DFT results

Formula, Symmetry, System, Method, Remark, Result, observed
ZnKSb, "P-6m2, #187", -, GGA-PBE, -, cell length a 4.566 Å; lattice parameter c 5.438 Å; crystal density 3.827 g/cm^3; mean NN distance 3.020 Å; Zn–neighbour distance averaged over the 3 closest atoms 2.636 Å, -
CuSi2P3, P3m1, "As substituting for P (next to 4 Si), 1 in 12", GGA-PBE, -, density of states N(E) averaged over approximately EF ± 0.4 eV 0.369 states/eV per atom, -
hcp iridium, -, "(10-10) face, 9.5 Å thick film", r²SCAN+rVV10, doubtful: it includes the strain energy of another functional's geometry, specific surface energy 2.78 J m⁻², -
ZnHg₂SeTe₂, "Imm2, #44", "(100) face, 4.4 Å thick film", GGA-PBEsol, -, mean NN distance 2.572 Å; film thickness t from the outermost nuclear positions 3.162 Å; shortest interatomic distance 2.363 Å, -
merenskyite (palladium ditelluride), -, "(10-10) face, 14.0 Å thick film", optB88-vdW, -, workfunction 4.82 eV, -
AlBN₂, "Cm, #8", "S incorporated on the N sublattice (S(N)) (4-fold site), 1-in-16 replacement", rev-vdW-DF2, -, cell length a 5.848 Å; unit cell dimension b 2.732 Å; lattice parameter c 4.946 Å; ⟨dNN⟩ at the dopant site 1.872 Å; volumetric strain based on volume per atom 4.704 %, -
ordered AlTe₀.₅Se₀.₅, "P3m1, #156", -, HSE, -, computed widest gap in the density of states around EF 1.678 eV; computed energy gap between occupied and unoccupied states 1.678 eV, -
Fe6CoNiB8, C2, -, DFT-LDA, -, net magnetic moment μ 0.48 Bohr magnetons per atom, -
TaPbSe2, P-6m2, -, GGA-PBEsol, -, density of states N(E) averaged over approximately EF ± 0.2 eV 0.408 states/eV per atom; Fermi velocity averaged over the Fermi surface 5.172 10⁵ m/s, -
ordered MoSe₁.₅Te₀.₅, "P3m1, #156", "neutral Te vacancy defect (Vac(Te)), 24-atom supercell, elemental reference states", r²SCAN+rVV10, doubtful: it includes the strain energy of another functional's geometry, energy of formation 2.19 eV, -
Zr₂HfSe₆, "R-3, #148", "nanosheet, layer count 4", GGA-PBE, -, ionisation energy 5.68 eV, -
ThSbTe, "P4/nmm, #129", "(100) face, 4.4 Å thick film", r²SCAN+SOC, doubtful: it includes the strain energy of another functional's geometry, specific surface energy 0.62 J m⁻², -
ordered Sn₀.₆Ge₀.₄, "P4/mbm, #127", "(100) face, 8.0 Å thick film", r²SCAN, -, computed bandgap energy 0.00 eV, -
3R-RhCuO₂, -, "neutral interstitial Rh (Rhᵢ), 28 atoms/cell", mBJ, -, computed widest gap in the density of states around EF 0.465 eV; computed energy gap between occupied and unoccupied states 0.000 eV, "RhCuO2 (R-3m): optical gap = 1.9 eV (roughly, at an unstated temperature, by diffuse reflectance, on a powder)"
VNbO₅, "Cm, #8", "(010) face, 7.4 Å thick film", PET-MAD-S 1.6 (machine-learned potential), -, specific surface energy 0.45 J m⁻², -
ordered Ge₀.₂₅Si₀.₇₅, "P3m1, #156", "Al incorporated on the Ge sublattice (Al(Ge)), -1.5% (0001) epitaxial strain, dopant fraction 1/9", GGA-PBE, -, cell length a 3.844 Å; lattice parameter c 6.511 Å; average distance from the dopant site to its 4 nearest neighbors 2.420 Å; volumetric strain based on volume per atom 0.509 %, -
alpha-NaFeO2-type HfSrN₂, -, "(11-20) face, 6.6 Å thick film", PW91, -, computed bandgap energy 1.15 eV, -
Li3P, P6/mmm, -, GGA-PBEsol, -, hole effective mass (harmonic mean over directions) 0.663 m_e; max. Γ phonon freq. (computed cell) 543.0 cm⁻¹, -
silicon phosphide, -, nanosheet, GGA-PBEsol, "doubtful: the k-mesh, or the interpolation on it, may be too coarse", cell length a 3.542 Å; unit cell dimension b 20.27 Å, -
GaAuLi₂, "F-43m, #216", -, r²SCAN+SOC, doubtful: it includes the strain energy of another functional's geometry, formation energy per atom -0.55 eV/atom, -
As2Se3, C2/m, "sheet, 2 layers", HSE06@PBE, -, computed bandgap energy 1.23 eV, "bulk As2Se3 (amorphous): optical gap = 1.76 eV (300 K, liquid quenched)"
GaAlS₃, "R3c, #161", -, GGA-PBEsol, -, formation energy per atom -0.85 eV/atom, -
ordered W₀.₅Mo₀.₅Se₂, "Cm, #8", "nanosheet, layer count 2", optB88-vdW, doubtful, E_vac − E_CBM 4.14 eV, -
TiWS₂Te₂, "P-6m2, #187", "neutral Te antisite on the Ti site (Te(Ti)), 24 atoms/cell", PBE+D3(BJ), -, average outward relaxation of the first-neighbor shell around the defect 0.256 Å; largest host-atom relaxation distance 0.417 Å, -